DFT (LDA) predicts that PdPt4Cr [#47] has an electronic density of states near the Fermi level (within about 0.4 eV) of 1.334 states/eV per atom, a spin polarization P close to the Fermi level of 17.02 % and a largest local magnetic moment (spin contribution) of 1.264 μB.

PBEsol+DMFT gives MgPtNiZn [I-4m2] a maximum dynamically screened moment of a d shell in the paramagnetic state of 0.044 μB, a highest instantaneous on-site magnetic moment of the d electrons of 0.902 μB and an effective mass enhancement of 1.192.

DFT (LDA) gives Pt2Ag2Zn [I4/mmm] an electronic density of states near the Fermi level (within about 0.2 eV) of 0.286 states/eV per atom.

DFT-PBEsol predicts that CuAg [#123] has a formation energy from the elements of 0.1 eV per atom.

BLYP gives ZrTi3 [#65] (in the unit cell of Sc3Zr) an electronic density of states near the Fermi level (within about 0.2 eV) of 2.479 states/eV per atom, a ⟨vF⟩ of 2.477 10⁵ m/s and a largest local magnetic moment (spin contribution) of 0.009 μB.

vdW-DF-cx gives Al2CoY [#63] (in the unit cell of YPdAl2) a computed energy gap of 0.0 eV.

DFT (LDA) gives SiBiTe3 [R-3] a formation energy from the elements of -0.2 eV per atom.

DFT-PBEsol predicts that RhReZr2 [#123] has a stiffness matrix element C33 of 323.2 GPa, a stiffness matrix element C44 of 66.62 GPa, a Poisson's ratio from the Hill-averaged bulk and shear moduli of 0.322, a polycrystalline longitudinal sound velocity of 5.160 km s⁻¹, an isotropic aggregate VS of 2.645 km s⁻¹ and a Debye temperature from elastic constants of 341.3 K.

r2SCAN+rVV10 gives ZnCdSSe [#160] (-4.5% axial strain along [0001] at fixed cross-section) a computed Eg (direct) of 1.243 eV. Experimentally, Cd0.5Zn0.5S0.5Se0.5 (wurtzite, P63mc) has a band gap of 2.45 eV (film, 300 K, optical transmission).

optB88-vdW gives B3Sb2P [#36] a volume per atom of 16 Å³/atom.

DFT-HSE06 predicts that MnPtNi2N [P4/mmm] has a computed energy gap of 0.0 eV.

DFT-PBEsol predicts that Al2CuSe4 [#111] has a volume per atom of 23 Å³/atom.